DFT results

Within r2SCAN+rVV10, ordered InSb0.5P0.5 [I-42d] is found to have a theoretical electronic band gap of 0.48 eV.
Within HSE06, CsBeScSe3 [Cmcm] is found to have a theoretical electronic band gap of 2.57 eV.
Within r²SCAN, ReRh2Pt2 [I4/mmm] is found to have a theoretical electronic band gap of 0.00 eV.
In experiments on CdP2 (P43212), the band gap is 2.02 eV (single crystal, 293 K). α-CdP2 was studied in HSE06, where its theoretical electronic band gap equals 2.11 eV.